hybrid DFT (HSE06) gives Zn3Cd3STe5 (No. 156) (on the lattice of Hg3Zn3STe5) a calculated electronic band gap of 1.28 eV.
DFT (PBE) predicts that Cd3Al (P4/mmm) has an E_f of 0.09 eV/atom.
TPSS gives Ge3Hf3N8 (No. 174) (-2% biaxial strain in the (0001) plane) a hole effective mass (harmonic mean over directions) of 1.451 m_0.
r2SCAN+D3(BJ) gives MoWP2I2 (No. 26) (+1% uniaxial strain along [001]) an electronic density of states near the Fermi level (within about 0.4 eV) of 0.548 states/eV per atom, a strain energy E_s of 0.752 meV atom⁻¹ and a uniaxial stress (tension positive) of 1.329 GPa.
DFT (PBEsol) predicts that InScN2 (No. 166) (+0.8% biaxial strain in the (0001) plane) has a strain energy E_s of 2.045 meV atom⁻¹ and a mean biaxial stress (tension positive) of 3.428 GPa.
SevenNet-l3i5 (machine-learned potential) gives Cd4TeO7 (No. 216) a mean atomic volume of 17.2 Å³/atom.
DFT (PBE) predicts that YTaO4 (yttrium orthotantalate) (No. 115) (at 10 GPa) has a mean atomic volume of 11.1 Å³/atom. Experimentally, YTaO4 (P2/c) at ambient pressure has a volume of 12.21 Å³/atom (diffraction).
DFT (PBEsol) gives Si2CGe (No. 156) an electronic density of states near the Fermi level (within about 0.4 eV) of 0.230 states/eV per atom.
PET-OMat-S+D3(BJ) (machine-learned potential) predicts that NbOCl3 (niobium oxide trichloride) (No. 113) (+2.4% uniaxial strain along [100]) has a strain energy E_s of 0.436 meV atom⁻¹ and a uniaxial stress (tension positive) of 0.234 GPa.
GLLB-SC predicts that Cu2CsBr3 (No. 63) (on the lattice of CsCu2I3) has a hole effective mass (harmonic mean over directions) of 2.099 m_0.
MACE-MPA-0 (machine-learned potential) gives Mn3Cd2O5 (No. 139) a lowest Γ-point phonon frequency excluding acoustic modes (imaginary reported as negative) of 68.94 cm-1.
DFT (r2SCAN) predicts that Zn2SSe (No. 156) (+3% biaxial strain in the (11-20) plane, other dimensions held) has a calculated electronic band gap of 1.65 eV.
PET-OMat-S (machine-learned potential) gives Mn2CoPd (P4/mmm) a mean atomic volume of 13.5 Å³/atom.
revPBE+D3(BJ) predicts that AlAgSSe (No. 160) (+3% biaxial strain in the (0001) plane, other dimensions held) has a lowest Γ-point phonon frequency excluding acoustic modes (imaginary reported as negative) of 42.68 cm-1.
DFT (PBEsol) predicts that an ultrathin sheet of In2Bi2SeTe5 has a cell parameter a of 4.195 Å, a b lattice parameter of 7.478 Å, a mean distance to the closest neighbouring atom of 2.925 Å and a thickness d from the bottommost to the topmost atom of 7.119 Å.
DFT (PBEsol) gives CdPb3SeTe3 (No. 47) (-2.4% uniaxial strain along [010]) a lowest Γ-point phonon frequency excluding acoustic modes (imaginary reported as negative) of 22.83 cm-1.